DFT results

| Formula | Symmetry | Case | experiment | Method | Remark | Result |
|---|---|---|---|---|---|---|
| Na2TaNbO6 | Amm2, orthorhombic | - | - | PBEsol | - | density ρ 4.185 g/cm^3; average nearest-neighbor distance 1.949 Å; lattice constant a 5.669 Å; unit cell dimension b 7.069 Å; unit-cell edge length c 8.235 Å; Na-site bond length averaged over the 4 nearest neighbours 2.273 Å |
| germanium carbide | Pm, monoclinic | +0.5% [100] uniaxial strain | - | PBE | - | lattice constant a 5.041 Å; unit cell dimension b 2.812 Å; unit-cell edge length c 7.490 Å; density ρ 5.556 g/cm^3; average nearest-neighbor distance 1.829 Å; minimum first-shell distance around Ge 2.039 Å |
| CdGa2PbO6 | R-3 | at 3 GPa | - | HSE06 | - | theoretical band-gap energy 2.6 eV |
| ZnGaPS | R3m, rhombohedral | - | - | PBEsol | without LO-TO splitting | top zone-centre optical mode 372 cm⁻¹ |
| Ru2Ir2Co | R3m | - | - | PET-OMat-S (machine-learned potential) | - | ΔHf 0.1 eV per atom |
| Sr2HfSnO6 | P4/mmm, tetragonal | initially P4/mmm | - | MACE-MPA-0 (machine-learned potential) | - | ΔHf -2.9 eV per atom |
| CuPt-ordered GaAlAs2 | R3m | +2% biaxial strain in the (0001) plane | - | PET-MAD-S 1.6 (machine-learned potential) | - | V/N 24 Å³/atom |
| Ba2ZrTiO6 | P4/mmm | - | - | PBE | doubtful: it includes the strain energy of another functional's geometry | ΔHf -3.2 eV per atom |
| Li2TaNbO6 | P4/m, tetragonal | at 20 gigapascals | - | PW91 | doubtful | direction-averaged hole mass mh (harmonic mean) 0.691 m₀ |
| InGaSeTe | Ima2, orthorhombic | - | - | r²SCAN | - | ΔHf -0.3 eV per atom |
| InGa3Se3S | P3m1, trigonal | at 2 gigapascals | - | PET-OMat-S+D3(BJ) (machine-learned potential) | - | lowest optical phonon frequency at Γ (imaginary shown as negative) 28.48 cm⁻¹ |
| VZn3 | Pm-3m, cubic | ε_biax = -3% in the (001) plane | - | PBE | - | theoretical band-gap energy 0.0 eV |
| TiTaNbC3 | I4mm, tetragonal | ε_biax = -1.6% in the (001) plane | - | r²SCAN | - | strain component in the direction normal to (001) 0.735 % |
| W2MoSi6 | C222, orthorhombic | under biaxial strain of -3.6% in the (010) plane, other dimensions fixed | - | PET-OMat-S (machine-learned potential) | - | energy relative to the unstrained structure 64.08 meV atom⁻¹; average in-plane stress (σxx + σyy)/2 (tensile > 0) -23.12 GPa |
| double perovskite Ca2WCrO6 | - | - | - | PBE+U | - | ΔHf -2.8 eV per atom |
| Pb2SeTe | R-3m | - | PbSe0.5Te0.5 (alloy, Fm-3m): band gap 0.3 eV (300 K, optical gap) | PBE | - | theoretical direct band gap 0.529 eV |
| Rb2CuCl4 | Cmce | +2% biaxial strain in the (001) plane | unstrained Rb2CuCl4 (Cmce): volume 28.70 Å³/atom (diffraction) | SevenNet-0 (machine-learned potential) | - | V/N 30 Å³/atom |
| Pb2V2Te5 | P-3m1, trigonal | - | - | LDA | - | electronic DOS in a window of about ±0.2 eV centered on the Fermi energy 0.871 states/eV per atom; spin polarisation of the electronic states near the Fermi level 92.20 %; largest local spin magnetic moment μ_spin 2.053 Bohr magnetons |
| TiCoNiAl | P4mm, tetragonal | - | - | vdW-DF-cx | - | electronic DOS in a window of about ±0.2 eV centered on the Fermi energy 0.959 states/eV per atom; Fermi-surface average of vF 2.590 10⁵ m/s; largest local spin magnetic moment μ_spin 0.000 Bohr magnetons |
| Ga5AlP4As2 | Cm, monoclinic | - | - | PBEsol+SOC | doubtful | effective mass of electrons 0.33 m₀ |
| chalcopyrite copper gallium diselenide | - | ε_biax = +1% in the (001) plane | - | PBE | - | energy relative to the unstrained structure 1.061 meV atom⁻¹; average in-plane stress (σxx + σyy)/2 (tensile > 0) 0.750 GPa |
| MgCd3Sn4O8 | P3m1, trigonal | lattice fixed to that of MgCd3Zn4O8 | - | PBEsol | doubtful | electronic DOS in a window of about ±0.4 eV centered on the Fermi energy 0.092 states/eV per atom |
| Ruddlesden-Popper Sr2TiO4 | I4/mmm | -1% uniaxial strain along [100] | unstrained Sr2TiO4 (I4/mmm): volume 13.58 Å³/atom (diffraction) | LDA | - | V/N 13 Å³/atom |
| In2AlNAs2 | P3m1 | - | - | PET-MAD-S 1.6 (machine-learned potential) | without LO-TO splitting | top zone-centre optical mode 691 cm⁻¹ |